TiZr<sub>5</sub>N<sub>6</sub> in P-6m2 | optB88-vdW | electronic density of states near the Fermi level (within about 0.4 eV) 0.306 states/eV per atom
PdPtGe2 in Pmn21 | DFT-LDA | electronic density of states near the Fermi level (within about 0.4 eV) 0.271 states/eV per atom | mixing energy relative to PtGe and PdGe in the Pnma structure -12.64 meV/atom
Fe in Im-3m, (0 0 1) surface, 13.8 Å slab | DFT (PBEsol) | electronic density of states near the Fermi level (within about 0.2 eV) 1.222 states/eV per atom | spin polarization near E<sub>F</sub> 2.02 % | maximum site-projected spin moment 2.936 Bohr magnetons
Mg<sub>2</sub>Sb<sub>3</sub> in P-3m1, (11-20) surface, 4.8 Å slab | DFT (PBE) | E<sub>vac</sub> − E<sub>F</sub> 4.49 eV
KCuNb<sub>2</sub>O<sub>6</sub> in R32 | r2SCAN meta-GGA | formation energy per atom -2.41 eV per atom
CuAl7 in Pmmm, (110) surface, 9.1 Å film | DFT (PBEsol) (remark: doubtful) | electronic density of states near the Fermi level (within about 0.2 eV) 0.534 states/eV per atom
cubic BSb, (1 1 0) surface, 9.2 Å slab | vdW-DF-cx (remark: doubtful: it includes the strain energy of another functional's geometry) | specific surface energy 1.46 J m⁻²
Bi<sub>2</sub>Te<sub>3</sub>, two-dimensional (2D) nanosheet | WC | ionization potential (IP) 5.49 eV
PtMo<sub>3</sub>Te<sub>4</sub>Se<sub>4</sub> in Pm | rVV10 | mean Te–neighbor distance (3 nearest neighbors) 2.794 Å | mean Se–neighbor distance (3 nearest neighbors) 2.589 Å
HfThSi2O8 in I-4m2 | DFT-LDA | conduction-band effective mass 1.65 m₀
hexagonal diamond Sn | GFN1-xTB (tight binding) | highest Gamma-point phonon wavenumber of the calculated cell 224.4 cm^-1
awaruite (Ni<sub>3</sub>Fe) | EAM (force field) | compression modulus 159 GPa
Sb2S3 in R-3m, sheet, 1 layer | r²SCAN+D3(BJ) | E<sub>vac</sub> − E<sub>CBM</sub> 5.00 eV
TaTi<sub>5</sub>C<sub>4</sub>Si<sub>2</sub> in P3m1 | DFT (PBEsol) | electronic density of states near the Fermi level (within about 0.4 eV) 0.298 states/eV per atom
K<sub>2</sub>RhF<sub>6</sub> in P-3m1, (10-10) surface, 9.9 Å slab | DFT (PBEsol) | specific surface energy 0.20 J m⁻²
beta-Si<sub>3</sub>N<sub>4</sub>, Sb replacing Si, 1 in every 12 substituted | DFT (PBEsol) (remark: doubtful: it includes the strain energy of another functional's geometry) | substitution energy E<sub>sub</sub> 6.97 eV
Ca<sub>2</sub>AgZn in Amm2 | DFT (PBE) | electronic density of states near the Fermi level (within about 0.2 eV) 0.657 states/eV per atom | mean magnitude of the group velocity on the Fermi surface 4.794 10⁵ m/s
CoNi<sub>2</sub>Ge<sub>6</sub> in Immm | MACE-MPA-0 (machine-learned potential) | Debye temperature (elastic) 310.7 K
ordered Sn<sub>0.2</sub>Si<sub>0.8</sub>C in R3m, neutral antisite Sn on the Si sublattice (site 1 of 4), relative to the pure elements, supercell of 40 atoms | PET-OMat-S+D3(BJ) (machine-learned potential) | ΔE<sub>f</sub> 2.50 eV
NiIn<sub>2</sub> in I4/mcm, (1 0 1) surface, 8.4 Å slab | DFT (PBE) | mean nearest-neighbour distance 2.640 Å | height difference between the highest and lowest nuclei in the film 7.124 Å | shortest interatomic distance d<sub>min</sub> 2.589 Å
AgAl3 in P-6m2 | DFT (PBEsol) | volume per atom 16.3 Å³ per atom
B31 NiSi | DFT-LDA (remark: doubtful: it includes the strain energy of another functional's geometry) | formation energy per atom -0.54 eV per atom [observed: formation enthalpy = -86.3 kJ/mol]
K<sub>2</sub>TaSbO<sub>6</sub> in P4/mmm, N replacing O (next to 2 Ta), dopant: N, 16.7% | r2SCAN meta-GGA | a-axis lattice constant 4.032 Å | lattice constant c 7.938 Å | ⟨d⟩ from the doped site to its 2 NNs 2.036 Å | volume change per atom 2.673 %
AgLi in R-3m | DFT (PBEsol) | a-axis lattice constant 4.394 Å | lattice constant c 5.387 Å | D<sub>calc</sub> 6.351 g/cc | mean nearest-neighbour distance 2.691 Å | mean Li–neighbor distance (8 nearest neighbors) 2.692 Å [observed: AgLi (CsCl type, Pm-3m): density = 5.99 g/cm³]
Ti<sub>2</sub>ZrN<sub>3</sub> in I4/mmm, Na replacing Ti, 1 in every 10 substituted | DFT (PBEsol) | substitution energy E<sub>sub</sub> 2.75 eV
antifluorite Mg<sub>2</sub>Si | HSE06@PBE | computed band gap E<sub>g</sub> 0.62 eV [observed: band gap = 0.77 eV (antifluorite, 0 K)]
Al<sub>3</sub>PAs<sub>2</sub> in I-4m2, (1 0 0) surface, 4.0 Å slab | DFT (PBE) | specific surface energy 0.61 J m⁻²
LiPd<sub>2</sub>Sn in Fm-3m, (1 1 0) surface, 4.4 Å slab | DFT-LDA | electronic density of states near the Fermi level (within about 0.2 eV) 0.443 states/eV per atom
ordered Hf<sub>0.5</sub>Zr<sub>0.5</sub> in P-6m2, (11-20) surface, 9.5 Å slab | PET-OMat-S (machine-learned potential) | specific surface energy 1.75 J m⁻²
TaNbN in P31m | DFT (PBEsol) | formation energy per atom -1.10 eV per atom
NaBiS<sub>2</sub>, thin (11-20)-oriented layer, t<sub>film</sub> ≈ 8 Å, surface ∥ parent {110}_cubic, outermost Bi → Ti | LAK | E<sub>vac</sub> − E<sub>F</sub> 3.48 eV
SrTiO<sub>3</sub> in P4/mmm, (001) biaxial strain, ε<sub>∥</sub> = +1.5% | HSEsol | computed widest gap in the density of states around E<sub>F</sub> 3.203 eV | computed HOMO-LUMO energy gap ΔE<sub>HL</sub> 3.203 eV [observed: unstrained SrTiO3 (Pm-3m): band gap = 3.2 eV (298 K)]